KZnCoH6 [P312] / r²SCAN / Debye temperature derived from elastic moduli 401.4 K
Al2In2BP5 [#8], -2.4% (010) biaxial strain / evGW0@r2SCAN / calculated min. direct gap 1.539 eV
N [Cmcm], at 3 GPa / HSE06+D3(BJ) / calculated band-gap energy 8.73 eV; vs expt.: N2 (Pa-3): optical gap = 8.5 eV (film, 6 K, VUV absorption)
B2 FeCo, +3% (110) biaxial strain / HSEsol / calculated band-gap energy 0.00 eV; vs expt.: unstrained FeCo (phase not stated): band gap = 0 eV (metallic, no gap)
ThNa2P2 [#164] / r2SCAN+SOC / electron effective mass m* 0.67 m₀
AlAg5Mn [#123] / AM05 / magnetic moment 0.00 μB per atom
RbIrSbO6 [P312], +3.6% shear strain between [11-20] and [0001] / PBEsol / magnetic moment 0.17 μB per atom
NiKO6I [#149], +2.4% axial strain along [0001] at fixed cross-section / vdW-DF-C09 / strain energy 1.373 meV per atom / uniaxial tensile stress (negative in compression) 1.230 GPa
ordered Ba0.5Sr0.5CuSi [#187] / PET-OMAD-S (machine-learned potential) (remark: without LO-TO splitting) / highest-frequency Γ mode without LO–TO splitting 298 1/cm
Ti4NiAl5 [P4/mmm] / PET-OMat-S (machine-learned potential) / Voigt–Reuss–Hill shear modulus 68.29 GPa / Young's modulus E in the Hill approximation 171.2 GPa / single-crystal elastic constant C11 190.3 GPa / single-crystal elastic constant C12 63.13 GPa / single-crystal elastic constant C13 95.04 GPa / single-crystal elastic constant C33 153.7 GPa
SnRhHfLi [#216] / r²SCAN (remark: without LO-TO splitting) / highest-frequency Γ mode without LO–TO splitting 393 1/cm
ordered CdS0.5Se0.25Te0.25 [#156], -2% axial strain in the [0001] direction / AM05 / atomic volume 28.0 A^3/atom
scandium sesquitelluride (Sc2Te3) [#167] / r²SCAN / atomic volume 30.6 A^3/atom; vs expt.: Sc2Te3 (Fddd): volume = 29.41 Å³/atom (298 K, diffraction)
CuNaI6 [#2] / HSE06 / atomic volume 45.0 A^3/atom
aluminium sulphide (Al2S3) [#44] / r²SCAN / electron effective mass m* 0.41 m₀
uranyl oxide (UO3) [#191] / PET-OMat-S (machine-learned potential) (remark: without LO-TO splitting) / highest-frequency Γ mode without LO–TO splitting 609 1/cm
Pd6TiSc [#123] / PBEsol (remark: doubtful) / electronic density of states near the Fermi level (within about 0.2 eV) 0.535 states/eV per atom
CuTiZr [#65] / HSE06 / bulk modulus B0 116 GPa
ordered Si0.5Sn0.5 [#216], -0.75% (111) biaxial strain / PET-OMat-S (machine-learned potential) / strain energy 1.192 meV per atom / ⟨σ∥⟩ (tension positive) -0.943 GPa
Cd2GaFe3 [#123] / r²SCAN / atomic volume 15.0 A^3/atom
IrPrSi [#129] / HSE06 / electronic density of states near the Fermi level (within about 0.2 eV) 0.424 states/eV per atom / spin polarisation near the Fermi level 69.54 % / largest on-site spin moment 2.062 μB
ordered AgAlS0.5Te1.5 [#1], P1 ordering, 50% unlike pairs / LDA (remark: doubtful: it includes the strain energy of another functional's geometry) / E − E(C2 ordering) 1.096 meV per atom
LuBiC3N6 [R3] / PBEsol / hole effective mass mh* harmonically averaged over directions 1.524 m₀
LaClAt2 [#160] / r2SCAN+D3(BJ) / ΔEf -2.06 eV atom⁻¹